HSE06+D3(BJ) run on monoclinic LaY₃TeSe₃At₄ (Cm, monoclinic) finished: atomic volume = 34.9 Å³/atom
r2SCAN meta-GGA run on tetragonal CaPdAlSi₂ (I-4m2, tetragonal), +3.6% biaxial strain in the (100) plane finished: atomic volume = 18.4 Å³/atom
r²SCAN+D3(BJ) run on hexagonal PrHI₂ (P6₃/mmc, hexagonal) finished: atomic volume = 28.5 Å³/atom
r²SCAN+D3(BJ)-ATM run on triclinic ZnTlAlSeTe₃ (P1, triclinic) finished: atomic volume = 30.7 Å³/atom
DFT (PBEsol) run on rhombohedral CdCu₄S₄Se (R3m, rhombohedral) finished: atomic volume = 18.6 Å³/atom
GAM run on trigonal TaTiMo₄ (P-3m1, trigonal) finished: atomic volume = 16.1 Å³/atom
HISS run on trigonal VTa₄MoC₆ (P-3m1, trigonal) finished: atomic volume = 10.4 Å³/atom
DFT (PBEsol) run on SrRhFeB2 (I-4m2) finished: atomic volume = 14.9 Å³/atom
PET-MAD-S 1.6 (machine-learned potential) run on tetragonal Mg₂SnGeP₄ (I-4, tetragonal) finished: atomic volume = 23.7 Å³/atom
r2SCAN meta-GGA run on rhombohedral In₃GaPAs₃ (R3m, rhombohedral) finished: atomic volume = 26.4 Å³/atom
r2SCAN meta-GGA run on monoclinic InGaAl₄P₂Sb₄ (Cm, monoclinic) finished: atomic volume = 27.0 Å³/atom
r2SCAN meta-GGA run on tetragonal Hf₄Cr (I4/m, tetragonal) finished: atomic volume = 20.0 Å³/atom
PET-MAD-S 1.6 (machine-learned potential) run on tetragonal BaCuGaGe₂ (I-4m2, tetragonal) finished: atomic volume = 21.0 Å³/atom
DFT (PBEsol) run on CdSiN2 (I-42d), at 5 GPa finished: atomic volume = 11.5 Å³/atom
rigid-ion Morse (force field) run on tetragonal MgZn₂O₃ (I-4m2, tetragonal), -2.25% biaxial strain in the (110) plane finished: atomic volume = 11.7 Å³/atom
PET-OMAD-S+D3(BJ) (machine-learned potential) run on hexagonal zinc sulfide (P6₂22, hexagonal) finished: atomic volume = 16.8 Å³/atom [lab value: ZnS (4-layer polytype, P63mc): volume 19.81 Å³/atom (diffraction)]
GFN1-xTB (tight binding) run on GeSiC (P3m1), at 3 GPa finished: atomic volume = 15.0 Å³/atom
PET-OMat-S (machine-learned potential) run on tetragonal CrMn₂Ni (P4/mmm, tetragonal), -0.75% uniaxial strain along [100] finished: atomic volume = 12.2 Å³/atom
HISS run on orthorhombic Ti₃Sn (Cmcm, orthorhombic) finished: atomic volume = 17.4 Å³/atom
PET-MAD-S 1.6 (machine-learned potential) run on CsKBr2 (R-3m) finished: atomic volume = 42.0 Å³/atom
r2SCAN meta-GGA run on tetragonal TiMo₂Ga (P4/mmm, tetragonal) finished: atomic volume = 15.3 Å³/atom
PET-OMat-S (machine-learned potential) run on tetragonal Ga₈NP₇ (P-4m2, tetragonal) finished: atomic volume = 19.5 Å³/atom
r²SCAN+rVV10 run on monoclinic La₂AlNiO₆ (C2/m, monoclinic) finished: atomic volume = 11.1 Å³/atom
DFT (PBEsol) run on tetragonal Fe₂Ni₃Ag (P4/mmm, tetragonal) finished: atomic volume = 11.7 Å³/atom
r2SCAN meta-GGA run on aluminum antimonide, -1% uniaxial strain along [110] finished: atomic volume = 29.4 Å³/atom [lab value: unstrained AlSb (F-43m): volume 28.86 Å³/atom (diffraction)]
r2SCAN meta-GGA run on trigonal TiNbSi₃C₅ (P3m1, trigonal) finished: atomic volume = 11.7 Å³/atom
HSE06 hybrid DFT run on tetragonal NbZrTa₂Ge₂ (I4mm, tetragonal) finished: atomic volume = 17.8 Å³/atom
DFT-LDA run on trigonal Ge₅SnS₅Te (P3m1, trigonal), -3.6% biaxial strain in the (0001) plane finished: atomic volume = 21.1 Å³/atom
PET-OMat-S (machine-learned potential) run on YNbO4 (P2/c) finished: atomic volume = 12.6 Å³/atom [lab value: YNbO4 (C2/c): volume 12.22 Å³/atom (diffraction)]
r2SCAN meta-GGA run on zinc blende beryllium sulfide, +1.5% biaxial strain in the (110) plane finished: atomic volume = 14.8 Å³/atom
PET-OMAD-S (machine-learned potential) run on Hg6SeSTe4 (C2) finished: atomic volume = 28.2 Å³/atom
r2SCAN meta-GGA run on tetragonal RbK₃Na₄S₄ (I4mm, tetragonal) finished: atomic volume = 26.3 Å³/atom